Simulation summary

At the SevenNet-0 (machine-learned potential) level, tetragonal TaCuNiAl in P4mm, #99 (remark: doubtful: it relaxed to a cell whose proportions differ from the given one's by over 8%) shows a lowest zone-centre optic mode frequency (negative when imaginary) of 117.1 1/cm.
According to GGA-PBEsol, half-Heusler YNiSb (+1.5% uniaxial strain along [001]) has a calculated E_g of 0.25 eV.
At the PET-OMAD-S (machine-learned potential) level, hexagonal BeTaSi in P63/mmc, #194 shows a bulk modulus B of 170 GPa.
At the DFT-LDA level, CdZnS2 in P-4m2 shows a harmonic mean of the directional hole effective masses of 0.296 m_0.
At the GGA-PBEsol level, trigonal CaZnSe2 in P3m1, #156 (remark: without LO-TO splitting) shows a highest phonon wavenumber at q = 0 (without LO–TO splitting) of 235 1/cm.
At the PET-OMat-S (machine-learned potential) level, hexagonal TiWN2 in P-6m2, #187 (remark: without LO-TO splitting) shows a highest phonon wavenumber at q = 0 (without LO–TO splitting) of 620 1/cm.
According to GGA-PBEsol, cubic VSc in Pm-3m, #221 (remark: not the ground state; without LO-TO splitting) has a highest phonon wavenumber at q = 0 (without LO–TO splitting) of 242 1/cm.
At the r²SCAN level, NiGa in Pm-3m (on the lattice of RuGa) shows an elastic constant C44 of 46.57 GPa, a maximum atom-resolved spin moment of 0.000 Bohr magnetons, a free-carrier plasma energy averaged over all directions of 6.772 eV, a product of resistivity and electron mean free path, averaged over directions of 7.627 10⁻¹⁶ Ω m², a Poisson's ratio (Hill) of 0.364 and a polycrystalline longitudinal sound velocity of 4.032 km s⁻¹.
At the Stillinger-Weber (force field) level, hawleyite (cadmium sulfide) (-1% biaxial strain in the (111) plane) shows an E(ε) − E(0) of 2.185 meV/atom and a mean in-plane normal stress in the tension-positive convention of -1.429 GPa.
When unstrained CdTe (zincblende, F-43m) is measured, the band gap is 1.43 eV (298 K). According to PBE+D3(BJ), zinc-blende cadmium telluride (+1.5% biaxial strain in the (001) plane, other dimensions held) has a calculated minimum vertical band gap of 0.701 eV.
At the GGA-PBEsol level, rhombohedral Mg2TiSnO6 in R3, #146 shows a calculated E_g of 3.13 eV.
At the GGA-PBE level, rock-salt CaS in Fm-3m (-0.75% biaxial strain in the (001) plane) shows a harmonic mean of the directional hole effective masses of 0.498 m_0, an E(ε) − E(0) of 1.152 meV/atom and a mean in-plane normal stress in the tension-positive convention of -1.078 GPa.
Experiment gives LiF (Fm-3m) a band gap of 13.6 eV (direct). According to GW (G0W0 from PBEsol), griceite (lithium fluoride) has a calculated E_g of 13.49 eV.
According to GGA-PBEsol, cubic NbWMoNi in F-43m, #216 has a DOS within ~0.2 eV of E_F of 1.211 states/eV per atom, an average v_F of 2.638 10⁵ m/s, a G_H of 50.27 GPa, a modulus of elasticity (Hill average) of 141.2 GPa, an elastic constant C11 of 270.0 GPa and an elastic constant C12 of 235.4 GPa.
At the WC level, Hf2ZrTaN4 in I-4m2 shows a formation energy of -1.96 eV atom⁻¹.
According to WC, tetragonal tantalum diarsenide in I4/mmm, #139 has a DOS within ~0.2 eV of E_F of 0.440 states/eV per atom and an average v_F of 8.997 10⁵ m/s.
According to r²SCAN, trigonal HfMoN in P3m1, #156 has an atomic volume of 13.7 Å³ per atom.
According to PW91, rhombohedral InAlO3 in R3m, #160 (-2.4% biaxial strain in the (0001) plane) (remark: doubtful) has a harmonic mean of the directional hole effective masses of 1.520 m_0.
At the PW91 level, hexagonal NbCu in P63/mmc, #194 (remark: doubtful) shows a DOS within ~0.2 eV of E_F of 0.671 states/eV per atom and an average v_F of 2.674 10⁵ m/s.
Experiment gives unstrained ZnS (P63mc) a band gap of 3.87 eV. According to HSE06@PBE, wurtzite zinc sulfide in P63mc, #186 (-3% uniaxial strain along [0001]) has a calculated minimum vertical band gap of 3.530 eV.
According to GGA-PBE, trigonal InAuCuSn in P3m1, #156 has a DOS within ~0.2 eV of E_F of 0.366 states/eV per atom and an average v_F of 10.17 10⁵ m/s.
At the GGA-PBEsol level, cubic WSTe in F-43m, #216 shows a Poisson's ratio (Hill) of 0.405, a polycrystalline longitudinal sound velocity of 3.154 km s⁻¹, a transverse sound velocity v_t of the polycrystalline aggregate of 1.263 km s⁻¹ and a θ_D from the mean sound velocity of 152.4 K.
According to PET-OMat-S (machine-learned potential), tetragonal Ga2AlPAs2 in I-4m2, #119 has an elastic constant C44 of 52.07 GPa, a Poisson's ratio (Hill) of 0.243, an empirically predicted hardness H_V of 6.220 GPa, a polycrystalline longitudinal sound velocity of 5.354 km s⁻¹, a transverse sound velocity v_t of the polycrystalline aggregate of 3.120 km s⁻¹ and a θ_D from the mean sound velocity of 363.9 K.
At the SevenNet-l3i5 (machine-learned potential) level, hexagonal ScLiGe in P63mc, #186 (remark: doubtful) shows an atomic volume of 17.0 Å³ per atom.
As measured, TiO2 (I41/amd) has a bulk modulus of 179 GPa (anatase). According to GGA-PBEsol, anatase TiO2 in I41/amd has a bulk modulus B of 191 GPa.
Experiment gives Ir (Fm-3m) at ambient pressure a volume of 14.15 Å³/atom (diffraction). According to GGA-PBE, fcc iridium (at 7.5 GPa) has an atomic volume of 14.2 Å³ per atom.
According to GGA-PBEsol, rhombohedral ordered Ge0.5Si0.5C in R3m, #160 (-3.6% biaxial strain in the (11-20) plane, other dimensions held) has an E(ε) − E(0) of 50.39 meV/atom and a mean in-plane normal stress in the tension-positive convention of -20.75 GPa.
At the GGA-PBE level, rhombohedral V2MoB6 in R-3m, #166 shows an atomic volume of 8.2 Å³ per atom.
In the lab, AlAs (F-43m) shows a band gap of 2.16 eV (298 K). According to LAK, zinc-blende AlAs in F-43m has a calculated E_g of 2.16 eV.
According to PW91, wurtzite BeO in P63mc (at 6 GPa) has an electron effective mass m* of 0.62 m_0.
According to r²SCAN, hexagonal Ru3Pt in P-6m2, #187 has a calculated E_g of 0.00 eV.
In experiments on BP (zincblende, F-43m), the electron mass is 0.67 m_e (300 K). According to PBE+D3, wurtzite BP in P63mc has an electron effective mass m* of 0.35 m_0.